First-principles data

Crystal & Space group & observed & Functional & Mean atomic volume [Å³/atom] \\
\hline
monoclinic Li$_{2}$CO$_{3}$ & - & volume = 9.73 Å³/atom (diffraction) & PET-OMat (a learned potential that was trained on PBE), at its own relaxed structure and not DFT's & 10.1 \\
Ni2ZrAl & Fm-3m & - & r2SCAN meta-GGA & 14.1 \\
D022 VNi3 & I4/mmm & volume = 11.14 Å³/atom (diffraction) & rVV10 & 11.4 \\
Cu3Mg(OH)6Cl2 & P-3m1 & volume = 10.88 Å³/atom (293 K, diffraction) & DFT (PBE) & 11.2 \\
orthorhombic LaScO3 & Pnma & volume = 13.31 Å³/atom (diffraction) & BLYP & 14.0 \\
1T-GeI$_{2}$ & - & GeI2 (P-6m2): volume = 32.94 Å³/atom (diffraction) & DFT-LDA & 33.0 \\
Os & P63/mmc & volume = 13.99 Å³/atom (diffraction) & DFT (PBE) & 14.3 \\
rock-salt BaO & Fm-3m & - & PET-MAD (a learned potential that was trained on r²SCAN), at its own relaxed structure and not DFT's & 21.3 \\
double perovskite Ca$_{2}$AlTaO$_{6}$ & - & - & PBE0 & 11.1 \\
post-perovskite CaIrO$_{3}$ & - & volume = 11.34 Å³/atom (diffraction) & r²SCAN0 & 11.1 \\
CePt$_{2}$ & Fd$\bar{3}$m, no. 227 & - & PBE+D3 & 18.9 \\
NaMgF3 & Pnma & volume = 11.23 Å³/atom (225 K, diffraction) & HSEsol & 11.0 \\
rhombohedral BiI$_{3}$ & - & volume = 42.23 Å³/atom (diffraction) & r2SCAN meta-GGA & 46.4 \\
Y3Sc2Al3O12 & Ia-3d & volume = 11.55 Å³/atom (diffraction) & r2SCAN meta-GGA & 11.7 \\
Hf5Sn3 & P63/mcm & volume = 21.79 Å³/atom (diffraction) & HSEsol & 21.3 \\
La2O2Te & I4/mmm & volume = 22.26 Å³/atom (diffraction) & r²SCAN0 & 22.3 \\
Ba4Ga4SnSe12 & P-421c & volume = 28.69 Å³/atom (153 K, diffraction) & HSE06+D3 & 27.7 \\
marcasite-type RuP$_{2}$ & Pnnm, no. 58 & volume = 14.42 Å³/atom (diffraction) & HSE06 hybrid DFT & 14.2 \\
rhombohedral B4C & R-3m & - & revPBE+D3 & 7.2 \\
zinc-blende CdSe & F-43m & CdSe (P63mc): volume = 28.05 Å³/atom (diffraction) & RPBE & 31.0 \\
K3Cu3Th2S7 & Cmcm & K3Cu3Th2S7 (Pbcn): volume = 23.32 Å³/atom (273 K, diffraction) & PBE0 & 24.0 \\
PrNi$_{5}$ & P6/mmm, no. 191 & volume = 14.17 Å³/atom (diffraction) & revPBE+D3 & 13.6 \\
B20 CoSi & P2$_{1}$3, no. 198 & - & revPBE+D3 & 10.3 \\
argutite (GeO$_{2}$) & - & volume = 9.20 Å³/atom (diffraction) & rVV10 & 9.9 \\